Simulation summary

Gd3ZnGaS7 in P63 by PBE+U -> volume per atom 21.9 Å³ per atom
tetragonal SrNbO3 by PET-OMat-S (machine-learned potential) -> volume per atom 13.6 Å³ per atom; vs lab value: SrNbO3 (Pnma): volume = 13.07 Å³/atom (diffraction)
ZnCr2O4 in I41/amd by MACE-MPA-0 (machine-learned potential) (remark: doubtful) -> volume per atom 10.8 Å³ per atom; vs lab value: ZnCr2O4 (Fd-3m): volume = 10.32 Å³/atom (298 K, diffraction)
Al6N5P in P-6m2 by LDA -> volume per atom 16.3 Å³ per atom
In3GaTe2Se2 in P3m1 by SevenNet-l3i5+D3(BJ) (machine-learned potential) -> volume per atom 31.4 Å³ per atom
Si2CGe in P3m1, +1.5% biaxial strain in the (0001) plane by GFN1-xTB (tight binding) -> volume per atom 17.0 Å³ per atom
CoFe in Cmm2, +1.5% biaxial strain in the (010) plane by MACE-MPA-0 (machine-learned potential) -> volume per atom 11.8 Å³ per atom; vs lab value: unstrained CoFe (Pm-3m): volume = 11.66 Å³/atom (diffraction)
rock-salt TiN in Fm-3m, -1% uniaxial strain along [001] by PET-OMat-S (machine-learned potential) -> volume per atom 9.6 Å³ per atom; vs lab value: unstrained TiN (Fm-3m): volume = 9.51 Å³/atom (diffraction)